Computed values

PBE+D3(BJ) gives Mg2AsI (#160) (remark: without LO-TO splitting) a maximum zone-center phonon frequency (no LO-TO splitting) of 349 1/cm.
In the lab, unstrained Se (P3221) shows a highest zone-centre phonon of 237 cm⁻¹ (Raman-active A1 mode). rVV10 predicts that trigonal Se (P3121) (+2% biaxial strain in the (0001) plane) (remark: without LO-TO splitting) has a maximum zone-center phonon frequency (no LO-TO splitting) of 196 1/cm.
In the lab, InN (F-43m) shows a highest zone-centre phonon of 457 cm⁻¹ (film, Raman scattering). PET-MAD-S 1.6 (machine-learned potential) predicts that wurtzite InN (P63mc) (-1.5% uniaxial strain along [0001]) (remark: without LO-TO splitting) has a maximum zone-center phonon frequency (no LO-TO splitting) of 572 1/cm.
PET-MAD-S 1.6 (machine-learned potential) predicts that SnSi3 (#156) (+3.6% uniaxial strain along [1-100]) (remark: without LO-TO splitting) has a maximum zone-center phonon frequency (no LO-TO splitting) of 464 1/cm.
r2SCAN predicts that Sn2CSi (#11) (remark: without LO-TO splitting) has a maximum zone-center phonon frequency (no LO-TO splitting) of 710 1/cm.
PBEsol gives Li6PBi (#187) (+1.5% biaxial strain in the (0001) plane) (remark: without LO-TO splitting) a maximum zone-center phonon frequency (no LO-TO splitting) of 490 1/cm.
PET-MAD-S 1.6 (machine-learned potential) gives cubic strontium zirconium trioxide (#221) (at 1.5 GPa) (remark: without LO-TO splitting) a maximum zone-center phonon frequency (no LO-TO splitting) of 570 1/cm.
PBEsol predicts that MnP-type platinum monosilicide (+1% biaxial strain in the (001) plane) (remark: without LO-TO splitting) has a maximum zone-center phonon frequency (no LO-TO splitting) of 402 1/cm.
r2SCAN+rVV10 predicts that germanous oxide (#129) (at 1.5 GPa) (remark: without LO-TO splitting) has a maximum zone-center phonon frequency (no LO-TO splitting) of 530 1/cm.
MACE-MPA-0 (machine-learned potential) predicts that VWSi4 (#22) (remark: without LO-TO splitting) has a maximum zone-center phonon frequency (no LO-TO splitting) of 412 1/cm.
When Sc (P63/mmc) at ambient pressure is measured, the highest zone-centre phonon is 230.5 cm⁻¹ (inelastic neutron scattering). PET-OMat-S (machine-learned potential) gives hcp scandium (at 4.5 GPa) (remark: without LO-TO splitting) a maximum zone-center phonon frequency (no LO-TO splitting) of 254 1/cm.
PBE gives Sn2GeSi5 (#8) (remark: without LO-TO splitting) a maximum zone-center phonon frequency (no LO-TO splitting) of 430 1/cm.
MACE-MPA-0 (machine-learned potential) gives Hf2VCo (#123) (remark: without LO-TO splitting) a maximum zone-center phonon frequency (no LO-TO splitting) of 200 1/cm.
PBEsol predicts that BaMgTi2O6 (#160) (remark: without LO-TO splitting) has a maximum zone-center phonon frequency (no LO-TO splitting) of 823 1/cm.
PET-OMat-S (machine-learned potential) predicts that a sheet of GeSSe (-1.5% biaxial strain in its plane) (remark: without LO-TO splitting) has a maximum zone-center phonon frequency (no LO-TO splitting) of 360 1/cm.
PBEsol predicts that In2GaAlP4 (R3m) (at 1 GPa) (remark: without LO-TO splitting) has a maximum zone-center phonon frequency (no LO-TO splitting) of 437 1/cm.
SevenNet-0 (machine-learned potential) predicts that Sr2ZrRuO6 (I4/m) (remark: without LO-TO splitting) has a maximum zone-center phonon frequency (no LO-TO splitting) of 748 1/cm.
MACE-MPA-0 (machine-learned potential) gives RuNbN (#156) (remark: doubtful: it relaxed to a cell whose proportions differ from the given one's by over 8%; without LO-TO splitting) a maximum zone-center phonon frequency (no LO-TO splitting) of 342 1/cm.
r2SCAN predicts that In2GaAlSb4 (#115) (remark: without LO-TO splitting) has a maximum zone-center phonon frequency (no LO-TO splitting) of 316 1/cm.
PBEsol predicts that Hf2Cd (#139) (remark: without LO-TO splitting) has a maximum zone-center phonon frequency (no LO-TO splitting) of 142 1/cm.
PBEsol predicts that InGaAsBi (#25) (remark: without LO-TO splitting) has a maximum zone-center phonon frequency (no LO-TO splitting) of 209 1/cm.
Experimentally, HfSiO4 (I41/amd) has a highest zone-centre phonon of 1018 cm⁻¹ (Raman spectroscopy). PBEsol gives HfSiO4 (F-43m) (remark: without LO-TO splitting) a maximum zone-center phonon frequency (no LO-TO splitting) of 1071 1/cm.
PBEsol predicts that LiAlPtSn (#216) (remark: without LO-TO splitting) has a maximum zone-center phonon frequency (no LO-TO splitting) of 335 1/cm.
Experimentally, unstrained MgO (rocksalt, Fm-3m) has a highest zone-centre phonon of 396 cm⁻¹ (single crystal, 300 K, infrared spectroscopic ellipsometry). PBEsol+D3(BJ) gives rock salt magnesium monoxide (+2.4% biaxial strain in the (001) plane) (remark: without LO-TO splitting) a maximum zone-center phonon frequency (no LO-TO splitting) of 462 1/cm.